DFT results

Mn4Rh4BiSb3 in #215 was studied in WC, where its net spin moment equals 1.1 μ_B/atom.
FePd2Rh in #119 (under an applied pressure of 4 GPa) was studied in PBEsol, where its net spin moment equals 0.9 μ_B/atom.
Within HSE06, HfZr2VN4 in #10 (fixed HfZr2TaN4 cell) is found to have a net spin moment of 0.2 μ_B/atom.
Within r2SCAN, VFe in #15 (remark: doubtful) is found to have a net spin moment of 0.6 μ_B/atom. When VFe (Pm-3m) is measured, the saturation moment per atom is 0.41 μB (saturation magnetisation).
Within TM, MnO in #160 is found to have a net spin moment of 0.0 μ_B/atom.
Within PBEsol, NiO in #166 is found to have a net spin moment of 0.0 μ_B/atom.
cubic Laves phase TaCo2 was studied in PBEsol+SOC, where its net spin moment equals 0.2 μ_B/atom.
FeIr3 in P4/mmm (+1.5% biaxial strain in the (001) plane) was studied in vdW-DF-C09, where its net spin moment equals 0.0 μ_B/atom.
La2Cr2O3Te2 in I4/mmm was studied in LAK (remark: not the ground state), where its net spin moment equals 0.9 μ_B/atom.
Within AK13, CdMnTe2 in Pmm2 (remark: not the ground state) is found to have a net spin moment of 1.2 μ_B/atom.
SrMnSn in P4/nmm was studied in r2SCAN, where its net spin moment equals 0.0 μ_B/atom.
Within mBEEF, La2FeNiO6 in R-3 is found to have a net spin moment of 0.4 μ_B/atom.